DFT results

SOGGA predicts that CuAlCl4 (space group I-4) has a calculated band gap of 2.80 eV. Experiment gives CuAlCl4 (P-42c) an optical gap of 4.3 eV (powder, diffuse reflectance edge).
DFT-HSE06 predicts that Nb₃Au₂ (space group I4/mmm, no. 139) ((001) in-plane biaxial strain of -1.2%) has a calculated band gap of 0.00 eV.
sX-LDA gives HfSnO₄ (space group P2₁/m, no. 11) a calculated band gap of 4.35 eV.
DFT-PBEsol gives LaHf₂Al₄ (space group I4/mmm, no. 139) a calculated band gap of 0.00 eV.
DFT-HSE06 predicts that PtMn (space group P4/mmm) has a calculated band gap of 0.00 eV. In experiments on it, the band gap is 0 eV (metallic, no gap).
WC gives Ag3Al5 (space group P4mm) a calculated band gap of 0.00 eV.
DFT-r2SCAN predicts that Cu₂MnSiS₃Te (space group Cm, no. 8) (remark: not the ground state) has a calculated band gap of 0.95 eV.
RS-DDH predicts that Ba₂AuO₂Br (space group R-3m, no. 166) has a calculated band gap of 4.41 eV.